{"compound": "Hf2ZrTiO8", "space_group": "Pm", "system": "-2.4% isotropic strain within the (001) plane", "method": "GGA-PBEsol", "average electron effective mass [m0]": 3.84}
{"compound": "GaB2As3", "space_group": "Imm2", "system": "-0.5% biaxial strain in the (001) plane", "method": "PW91", "average electron effective mass [m0]": 0.32}
{"compound": "Pb2TiSnO6", "space_group": "Amm2", "system": "+3.6% [010]/[001] shear strain", "method": "GGA-PBE", "remark": "doubtful: the cells may differ in a second way, such as a distortion that only some of them made, so their differences needn't come from the stated change", "average electron effective mass [m0]": 0.38}
{"compound": "Cd4P6ICl", "space_group": "C2", "system": "+1.6% isotropic strain within the (010) plane", "method": "r²SCAN", "average electron effective mass [m0]": 0.33}
{"compound": "Ge3Si3N8", "space_group": "P-6", "system": "-3% isotropic strain within the (0001) plane", "method": "GGA-PBEsol", "average electron effective mass [m0]": 0.42}
{"compound": "PbCa3O4", "space_group": "C2/m", "method": "GGA-PBE", "average electron effective mass [m0]": 1.51}
{"compound": "CdZn5S6", "space_group": "P3m1", "method": "r²SCAN", "average electron effective mass [m0]": 0.20}
{"compound": "MgZnSe2", "space_group": "P-4m2", "system": "+0.5% isotropic strain within the (100) plane", "method": "GGA-PBEsol", "average electron effective mass [m0]": 0.13}
{"compound": "BaPbZr2O6", "space_group": "Pmm2", "system": "uniaxial strain ∥ [001]: +3%", "method": "rVV10", "average electron effective mass [m0]": 1.25}
{"compound": "Ba2HfZrO6", "space_group": "P4/mmm", "system": "same cell size and shape as Pb2HfZrO6", "method": "LAK", "average electron effective mass [m0]": 0.52}
{"compound": "Mg5HgO6", "space_group": "C2/m", "method": "GGA-PBE", "average electron effective mass [m0]": 0.30}
{"compound": "Zr3GeO8", "space_group": "P2/m", "method": "GGA-PBE", "average electron effective mass [m0]": 0.59}
{"compound": "HfGeO4", "space_group": "P-4m2", "method": "GGA-PBE", "average electron effective mass [m0]": 0.24}
{"compound": "PbSiN2", "space_group": "P3m1", "system": "+1% biaxial strain in the (0001) plane", "method": "PBE+rVV10L", "remark": "doubtful", "average electron effective mass [m0]": 0.59}
{"compound": "In2SeS", "space_group": "P-3m1", "method": "LDA (VWN)", "average electron effective mass [m0]": 0.07}
{"compound": "Pb2HfTiO6", "space_group": "P4/mmm", "method": "r²SCAN", "remark": "doubtful", "average electron effective mass [m0]": 0.80}
{"compound": "MgB2ZrO6", "space_group": "R-3", "method": "LDA", "remark": "doubtful", "average electron effective mass [m0]": 2.48}
{"compound": "beta-Si3N4", "system": "uniaxial strain ∥ [1-100]: +3.6%", "method": "GGA-PBE", "remark": "doubtful", "average electron effective mass [m0]": 0.71, "measured": "Si3N4 (amorphous): electron mass = 0.5 m_e (film, approximate value)"}
{"compound": "orthorhombic ZnGeN2", "space_group": "Pna21", "method": "GGA-PBE", "average electron effective mass [m0]": 0.17}
{"compound": "Zn3InGaO6", "space_group": "R3m", "system": "+1.2% isotropic strain within the (0001) plane", "method": "LDA", "average electron effective mass [m0]": 0.19, "measured": "unstrained Zn3InGaO6 (R-3m): electron mass = 0.2 m_e (Seebeck coefficient against carrier density)"}
{"compound": "Na3LiS4", "space_group": "P-3m1", "system": "+2.4% isotropic strain within the (0001) plane", "method": "vdW-DF-cx", "average electron effective mass [m0]": 0.97}
{"compound": "Zn2GeSiN4", "space_group": "Pc", "system": "-0.5% uniaxial strain along [001]", "method": "LDA", "average electron effective mass [m0]": 0.26}
{"compound": "AlH3", "space_group": "R-3c", "system": "-2% uniaxial strain along [0001]", "method": "r²SCAN", "average electron effective mass [m0]": 0.33}
{"compound": "NaBiTiSnO6", "space_group": "R3", "system": "uniaxial strain ∥ [11-20]: -2%", "method": "GGA-PBEsol", "average electron effective mass [m0]": 0.75}
{"compound": "Ga3P2As", "space_group": "P3m1", "system": "-0.8% isotropic strain within the (0001) plane", "method": "LDA+SOC", "remark": "doubtful", "average electron effective mass [m0]": 0.18}
{"compound": "ZnMnS2", "space_group": "R3m", "system": "same cell size and shape as CdMnS2", "method": "LDA", "average electron effective mass [m0]": 0.11}
{"compound": "GeSe", "space_group": "Pnma", "system": "same cell size and shape as GeS", "method": "optB88-vdW", "average electron effective mass [m0]": 0.19}
{"compound": "MgHgZn3Se5", "space_group": "R3m", "method": "PBE+D3", "remark": "doubtful: the cell isn't fully relaxed", "average electron effective mass [m0]": 0.07}
{"compound": "Cs4Au6S5", "space_group": "P31m", "system": "pressure: 0.5 GPa", "method": "r²SCAN", "average electron effective mass [m0]": 0.68}
{"compound": "LaSbIn2O6", "space_group": "P-3m1", "method": "WC", "average electron effective mass [m0]": 0.65}
{"compound": "Li2NbBiO6", "space_group": "R3", "method": "GGA-PBEsol", "average electron effective mass [m0]": 0.62}
{"compound": "Hf2S3Se", "space_group": "P3m1", "method": "GGA-PBE", "average electron effective mass [m0]": 0.56}